## GaSc$_{2}$SbSeTe$_{5}$ (Pm, monoclinic)
GGA-PBE results
formation energy: -0.74 eV/atom

## NaAlGe (P4/nmm, tetragonal)
PET-OMAD-S (machine-learned potential) results
formation energy: -0.19 eV/atom

## Fe4HfMnO8 (F-43m)
GGA-PBE results
remark: not the ground state
formation energy: -1.52 eV/atom

## MgCdSe2O8 (C2/m)
MACE-MPA-0 (machine-learned potential) results
formation energy: -1.31 eV/atom

## HfZrS$_{4}$ (P2/m, monoclinic)
optB88-vdW results
remark: doubtful: it includes the strain energy of another functional's geometry
formation energy: -1.78 eV/atom

## 2H-MoTe2 (P63/mmc), sheet, 1 layer
vdW-DF-cx results
remark: doubtful: it includes the strain energy of another functional's geometry
formation energy: -0.12 eV/atom

## beta-Si3N4 (P63/m)
SevenNet-l3i5 (machine-learned potential) results
formation energy: -1.14 eV/atom
measured: formation enthalpy = -828 kJ/mol, or -1.226 eV/atom (powder, 298.15 K, fluorine combustion calorimetry)

## Sr2PbO4-type Cd$_{2}$SnO$_{4}$
GGA-PBEsol results
formation energy: -1.39 eV/atom

## Ti$_{3}$VO$_{8}$ (Cm, monoclinic)
r²SCAN results
formation energy: -3.19 eV/atom

## TiOBr (Pmmn, orthorhombic)
LDA results
remark: doubtful: it includes the strain energy of another functional's geometry
formation energy: -2.53 eV/atom

## RbAuC2N2 (R-3)
GGA-PBE results
formation energy: -0.16 eV/atom

## InSbTe$_{3}$ (R3m, rhombohedral)
optB88-vdW results
remark: doubtful: it includes the strain energy of another functional's geometry
formation energy: -0.17 eV/atom